First-principles data

SrAs₂S₄ (P1) / r2SCAN+rVV10 / Pugh's ratio B/G: 2.58 / longitudinal speed of sound: 3.36 km/s / S-wave velocity V_S: 1.70 km/s / Debye sound velocity v_D: 1.90 km/s / Debye temperature: 193 K / κ_L,min: 0.43 W/mK
K₂NiWO₂(PO₄)₂ (P4₁2₁2) / r2SCAN+U / Pugh's ratio B/G: 1.70 / longitudinal speed of sound: 6.01 km/s / S-wave velocity V_S: 3.45 km/s / Debye sound velocity v_D: 3.83 km/s / Debye temperature: 472 K / κ_L,min: 1.2 W/mK
C₂₂H₂₆Cd₂N₈O₁₈ (P1̄) / r2SCAN+rVV10 / Pugh's ratio B/G: 2.44 / longitudinal speed of sound: 4.21 km/s / S-wave velocity V_S: 2.17 km/s / Debye sound velocity v_D: 2.43 km/s / Debye temperature: 338 K / κ_L,min: 1.0 W/mK
Bi₂Hg₃S₂Cl₈ (C2/m) / r2SCAN+rVV10 / Pugh's ratio B/G: 2.80 / longitudinal speed of sound: 2.91 km/s / S-wave velocity V_S: 1.43 km/s / Debye sound velocity v_D: 1.60 km/s / Debye temperature: 160 K / κ_L,min: 0.36 W/mK
IrPt₃B₂ (C2/m) / r²SCAN (remark: metallic, and in good metals electrons carry most of the heat) / Pugh's ratio B/G: 4.78 / longitudinal speed of sound: 4.38 km/s / S-wave velocity V_S: 1.77 km/s / Debye sound velocity v_D: 2.00 km/s / Debye temperature: 254 K / κ_L,min: 0.80 W/mK
Ce(IO₃)₂F₂ (Pna2₁) / r²SCAN / Pugh's ratio B/G: 2.89 / longitudinal speed of sound: 3.63 km/s / S-wave velocity V_S: 1.76 km/s / Debye sound velocity v_D: 1.98 km/s / Debye temperature: 238 K / κ_L,min: 0.65 W/mK
BaPd₄Sn₄ (I4/m) / r²SCAN (remark: metallic, and in good metals electrons carry most of the heat) / Pugh's ratio B/G: 3.44 / longitudinal speed of sound: 3.83 km/s / S-wave velocity V_S: 1.75 km/s / Debye sound velocity v_D: 1.98 km/s / Debye temperature: 204 K / κ_L,min: 0.49 W/mK
Zr₃Al₅ (Cmcm) / r²SCAN (remark: metallic, and in good metals electrons carry most of the heat) / Pugh's ratio B/G: 1.83 / longitudinal speed of sound: 6.47 km/s / S-wave velocity V_S: 3.64 km/s / Debye sound velocity v_D: 4.05 km/s / Debye temperature: 458 K / κ_L,min: 1.1 W/mK
CsHf2(AsO4)3 (R-3c) / r²SCAN / Pugh's ratio B/G: 2.12 / longitudinal speed of sound: 5.46 km/s / S-wave velocity V_S: 2.94 km/s / Debye sound velocity v_D: 3.28 km/s / Debye temperature: 386 K / κ_L,min: 0.98 W/mK
Sm2CoMnO6 (P21/c) / r2SCAN+U / Pugh's ratio B/G: 2.27 / longitudinal speed of sound: 6.25 km/s / S-wave velocity V_S: 3.29 km/s / Debye sound velocity v_D: 3.68 km/s / Debye temperature: 487 K / κ_L,min: 1.4 W/mK
Sr₂YIrO₆ (Fm3̄m) / r²SCAN / Pugh's ratio B/G: 2.54 / longitudinal speed of sound: 6.00 km/s / S-wave velocity V_S: 3.05 km/s / Debye sound velocity v_D: 3.42 km/s / Debye temperature: 422 K / κ_L,min: 1.2 W/mK [measured: Sr2YIrO6 (P21/c): Debye temperature = 426 K (from the heat capacity, on single crystals)]
BaCu₂Ge (P6₃/mmc) / r²SCAN (remark: metallic, and in good metals electrons carry most of the heat) / Pugh's ratio B/G: 2.43 / longitudinal speed of sound: 3.81 km/s / S-wave velocity V_S: 1.96 km/s / Debye sound velocity v_D: 2.20 km/s / Debye temperature: 233 K / κ_L,min: 0.55 W/mK